First-principles data

Formula, Space group, Case, measured, Theory, Remark, Result
aluminum, #167, -, "Al (cubic, Fm-3m): density 2.7 g/cm³ (293 K)", r2SCAN, -, density 2.756 g/cc; average distance from each atom to its closest neighbor 2.776 Å; lattice constant a 9.047 Å; c-axis length 5.505 Å; average Al-site bond length (4 nearest neighbors) 2.779 Å
LiMgH2, #123, on the lattice of LiZnH2, -, WC, -, DOS within ~0.2 eV of E_F 0.205 states/eV per atom; average electron speed at the Fermi level 6.624 10⁵ m/s
vanadium disulfide, -, ultrathin sheet, -, PBEsol, -, degree of spin polarisation around E_F -0.24 %
magnesium titanate, #99, -, MgTiO3 (R-3): band gap 3.7 eV (298 K), HSE06, -, theoretical band gap 4.7 eV
SnAs2Se2Te2, -, ultrathin sheet, -, r2SCAN, doubtful, electron affinity χ 4.3 eV
SrFe2HfO6, #123, -, -, TPSS, -, DOS within ~0.2 eV of E_F 0.477 states/eV per atom; degree of spin polarisation around E_F -82.48 %; largest atomic spin magnetic moment 0.945 μB
ordered Si0.5Sn0.5, #51, -, -, PBE+SOC, "doubtful: the k-mesh, or the interpolation on it, may be too coarse", DOS within ~0.2 eV of E_F 0.378 states/eV per atom; average electron speed at the Fermi level 10.05 10⁵ m/s
ordered Hg0.5Zn0.5Se, #156, on the lattice of HgZnS2, -, PBEsol, without LO-TO splitting, highest Γ-point phonon frequency 264 1/cm
InGaPAs, #160, +1.5% uniaxial strain along [0001], -, PET-OMat-S (machine-learned potential), -, lowest q = 0 optical phonon frequency ν_opt (minus sign if imaginary) 56.31 1/cm
Sb2B3N5, #160, at 10 GPa, -, r2SCAN, -, DOS within ~0.2 eV of E_F 0.241 states/eV per atom
MnSnSe3, R3, +1% uniaxial strain along [0001], -, r2SCAN, -, DOS within ~0.2 eV of E_F 0.421 states/eV per atom; degree of spin polarisation around E_F 38.81 %; largest atomic spin magnetic moment 4.266 μB
Co3NiSi8, Pm-3m, at 16 GPa, -, PBE, -, theoretical band gap 0.0 eV
Li2FeSi2O6, #15, -, -, PBE+U, -, atomic volume 12 Å^3/atom
scandium tantalate, #115, at 2 GPa, -, GW (G0W0@PBE), -, theoretical band gap 3.8 eV
Ca2Ni2SiO7, P-421m, -, -, PBE+U, -, largest atomic spin magnetic moment 2.040 μB
ordered Hf0.5Ti0.5O2, #109, -, -, PBEsol, -, theoretical smallest valence-to-conduction band gap at the same k-point 2.550 eV
GeSnO3, #87, at 0.5 GPa, -, PET-MAD-S 1.6 (machine-learned potential), -, atomic volume 16 Å^3/atom
ilmenite-type MnNiO3, #148, -, -, PBE, not the ground state; doubtful: the gap is so narrow that the bands may be inverted, CBM effective mass 2.29 m_e
CdHgZn2S4, #8, -, -, PBEsol, -, smallest first-neighbour distance of mercury 2.509 Å; first-shell Hg bond distance (max.) 2.517 Å
ordered W0.75Mo0.25O3, #123, -, -, LDA, without LO-TO splitting, highest Γ-point phonon frequency 1042 1/cm
lanthanum chromite, #167, +1.5% uniaxial strain along [0001], -, PBE, -, magnetization M 0.0 μ_B/atom
InGaPSb, #160, +3% uniaxial strain along [11-20], -, WC, -, DOS within ~0.2 eV of E_F 0.141 states/eV per atom
In3P2As, #156, -, -, SevenNet-l3i5 (machine-learned potential), -, c44 26.61 GPa; Hill-averaged Poisson ratio 0.275; empirically estimated Vickers hardness 4.408 GPa; longitudinal sound velocity v_l (polycrystalline) 4.401 km/s; polycrystalline shear wave velocity 2.453 km/s; Debye temperature from elastic constants 269.5 K
wurtzite GaN, P63mc, -3% biaxial strain in the (11-20) plane, "unstrained GaN (P63mc): highest zone-centre phonon 692 cm⁻¹ (300 K, inelastic x-ray scattering)", GFN1-xTB (tight binding), without LO-TO splitting, highest Γ-point phonon frequency 500 1/cm
Ni3Ag3Sn2, #6, "+3.6% biaxial strain in the (001) plane, other dimensions held", -, PBE, -, average distance from each atom to its closest neighbor 2.665 Å; smallest first-neighbour distance of nickel 2.593 Å; first-shell Ni bond distance (max.) 3.245 Å
ordered In0.5Ga0.5Se, #160, -, -, PBE+D3(BJ), -, atomic volume 27 Å^3/atom
rock-salt lithium hydride, -, -, -, HSE06@PBE, -, theoretical band gap 4.0 eV
NaAgSe, #129, -, -, PET-OMat-S (machine-learned potential), -, atomic volume 22 Å^3/atom
ordered Al0.75In0.25As, #215, -1% uniaxial strain along [110], -, MACE-MPA-0+D3(BJ) (machine-learned potential), -, atomic volume 24 Å^3/atom
InAg7O4, #12, -, -, PBE, -, lattice constant a 7.185 Å; unit-cell parameter b 6.705 Å; c-axis length 9.714 Å; density 6.705 g/cc; average distance from each atom to its closest neighbor 2.110 Å; interaxial angle β in the conventional cell 98.71 degrees
InAlPSb, #160, -1% biaxial strain in the (0001) plane, -, PBEsol, -, atomic volume 27 Å^3/atom
InAlO3, #194, at 3 GPa, -, SevenNet-0+D3(BJ) (machine-learned potential), -, atomic volume 11 Å^3/atom